GFN1-xTB (tight binding) run on W2MoS5Se (Cm) (remark: doubtful: it relaxed to a cell whose proportions differ from the given one's by over 8%) finished: average volume per atom = 17 Å^3/atom
PBEsol run on LaNiAl3 (I4mm) finished: ΔE_f = -0.5 eV per atom
r²SCAN run on AgAl (Pnma) finished: average volume per atom = 17 Å^3/atom; vs experiment: AgAl (R-3m): volume 17.18 Å³/atom (diffraction)
LDA run on CaTiF6 (Fm-3m) finished: direction-averaged optical dielectric constant = 2.173, polarization-averaged long-wavelength refractive index = 1.474, signed birefringence (n_ε − n_ω) = 0.000
PBEsol run on CaZr2Ir2 (I4/mmm), -1.5% biaxial strain in the (001) plane finished: average volume per atom = 22 Å^3/atom
r²SCAN+D3(BJ) run on ordered Y2GeBr0.5Cl1.5 (Cm) finished: average volume per atom = 27 Å^3/atom
PBEsol run on CuAg2SbTe4 (Cmmm) finished: ΔE_f = 0.0 eV per atom
r²SCAN+D3(BJ) run on Ca4Cl3FAt4 (I-42m) finished: hole effective mass (harmonic mean over directions) = 1.834 m_e, maximum zone-centre vibrational frequency of the computational cell = 293.1 cm⁻¹
PBEsol run on Zr3Si4C7 (R3m) (remark: doubtful) finished: direction-averaged optical dielectric constant = 14.75, polarization-averaged long-wavelength refractive index = 3.840
r²SCAN run on Rb2CdBr4 (I4/mmm) finished: lowest q = 0 optical phonon frequency ν_opt (minus sign if imaginary) = 26.82 cm⁻¹
HISS+SOC run on Ta2O5 (Cmmm), +3.6% shear strain between [100] and [010] finished: calculated minimum vertical band gap = 5.078 eV; vs experiment: unstrained Ta2O5 (Amm2): band gap 4.0 eV (powder, diffuse reflectance)
LDA run on Rb3NbSe4 (I-43m) (remark: doubtful: it includes the strain energy of another functional's geometry) finished: ΔE_f = -1.1 eV per atom